Calculated properties

GGA-PBEsol gives W2Ru3Al3 [P-6m2, hexagonal] a phonon-limited in-plane resistivity ρ_ab at 300 K of 94.94 uOhm cm, a ρ_c (phonon-limited, 300 K) of 31.11 uOhm cm, an electron-phonon coupling constant λ of 1.046 and an electronic MFP λ_e (T = 300 K) of 2.882 nm.

r2SCAN meta-GGA gives HfTiAsP [P6_3mc, hexagonal] a phonon-limited in-plane resistivity ρ_ab at 300 K of 27.00 uOhm cm, a ρ_c (phonon-limited, 300 K) of 41.92 uOhm cm, an electron-phonon coupling constant λ of 0.169 and an electronic MFP λ_e (T = 300 K) of 9.946 nm.

GGA-PBEsol predicts that MgRh5 [P-62m, hexagonal] (using the MgCu5 cell parameters) has a phonon-limited in-plane resistivity ρ_ab at 300 K of 20.78 uOhm cm, a ρ_c (phonon-limited, 300 K) of 13.93 uOhm cm, an electron-phonon coupling constant λ of 0.179 and an electronic MFP λ_e (T = 300 K) of 8.467 nm.

GGA-PBEsol gives V2InN [P6_3/mmc, hexagonal] (using the Ti2InN cell parameters) a phonon-limited in-plane resistivity ρ_ab at 300 K of 46.50 uOhm cm, a ρ_c (phonon-limited, 300 K) of 80.58 uOhm cm, an electron-phonon coupling constant λ of 0.693 and an electronic MFP λ_e (T = 300 K) of 2.226 nm.

r2SCAN meta-GGA predicts that Sc2NiAg [P4/mmm, tetragonal] has a phonon-limited in-plane resistivity ρ_ab at 300 K of 20.42 uOhm cm, a ρ_c (phonon-limited, 300 K) of 20.73 uOhm cm, an electron-phonon coupling constant λ of 0.487 and an electronic MFP λ_e (T = 300 K) of 4.679 nm.

r2SCAN meta-GGA gives LaYPt2B2N2 [P4mm, tetragonal] a phonon-limited in-plane resistivity ρ_ab at 300 K of 37.45 uOhm cm, a ρ_c (phonon-limited, 300 K) of 32.40 uOhm cm, an electron-phonon coupling constant λ of 0.759 and an electronic MFP λ_e (T = 300 K) of 4.907 nm.

r2SCAN meta-GGA gives CaHf2Ir2 [I4/mmm, tetragonal] a phonon-limited in-plane resistivity ρ_ab at 300 K of 34.33 uOhm cm, a ρ_c (phonon-limited, 300 K) of 22.74 uOhm cm, an electron-phonon coupling constant λ of 0.345 and an electronic MFP λ_e (T = 300 K) of 6.639 nm.

r2SCAN meta-GGA predicts that AgPt [P4/nmm, tetragonal] (2/2 superlattice) has a phonon-limited in-plane resistivity ρ_ab at 300 K of 8.501 uOhm cm, a ρ_c (phonon-limited, 300 K) of 13.24 uOhm cm, an electron-phonon coupling constant λ of 0.296 and an electronic MFP λ_e (T = 300 K) of 12.07 nm.

r2SCAN meta-GGA predicts that TiCuZn [P4mm, tetragonal] has a phonon-limited in-plane resistivity ρ_ab at 300 K of 23.10 uOhm cm, a ρ_c (phonon-limited, 300 K) of 29.90 uOhm cm, an electron-phonon coupling constant λ of 0.629 and an electronic MFP λ_e (T = 300 K) of 3.808 nm.

r2SCAN meta-GGA gives LaRh2SiAs [I4mm, tetragonal] a phonon-limited in-plane resistivity ρ_ab at 300 K of 65.82 uOhm cm, a ρ_c (phonon-limited, 300 K) of 31.63 uOhm cm, an electron-phonon coupling constant λ of 0.587 and an electronic MFP λ_e (T = 300 K) of 4.525 nm.

GGA-PBEsol gives YScAuAg [P4mm, tetragonal] (remark: doubtful) a phonon-limited in-plane resistivity ρ_ab at 300 K of 28.71 uOhm cm.

GGA-PBEsol gives B1 HfN (+0.8% uniaxial strain parallel to [111]) a phonon-limited in-plane resistivity ρ_ab at 300 K of 11.28 uOhm cm, a ρ_c (phonon-limited, 300 K) of 11.14 uOhm cm, an electron-phonon coupling constant λ of 0.719 and an electronic MFP λ_e (T = 300 K) of 5.976 nm. Measurements on unstrained HfN (Fm-3m) find a resistivity of 33 μΩ cm (295 K, handbook value).

r2SCAN meta-GGA gives HfTa4NbC6 [P3m1] a phonon-limited in-plane resistivity ρ_ab at 300 K of 26.49 uOhm cm, a ρ_c (phonon-limited, 300 K) of 33.78 uOhm cm, an electron-phonon coupling constant λ of 0.829 and an electronic MFP λ_e (T = 300 K) of 3.759 nm.

r2SCAN meta-GGA gives SbGeSi6 [R3, rhombohedral] a phonon-limited in-plane resistivity ρ_ab at 300 K of 69.13 uOhm cm, a ρ_c (phonon-limited, 300 K) of 67.81 uOhm cm, an electron-phonon coupling constant λ of 0.750 and an electronic MFP λ_e (T = 300 K) of 3.882 nm.

r2SCAN meta-GGA gives PtAgCu [I4mm, tetragonal] a phonon-limited in-plane resistivity ρ_ab at 300 K of 3.141 uOhm cm, a ρ_c (phonon-limited, 300 K) of 4.116 uOhm cm, an electron-phonon coupling constant λ of 0.167 and an electronic MFP λ_e (T = 300 K) of 27.82 nm.

r2SCAN meta-GGA gives MoRuNi2 [I4/mmm, tetragonal] a phonon-limited in-plane resistivity ρ_ab at 300 K of 40.69 uOhm cm, a ρ_c (phonon-limited, 300 K) of 39.47 uOhm cm, an electron-phonon coupling constant λ of 1.044 and an electronic MFP λ_e (T = 300 K) of 2.015 nm.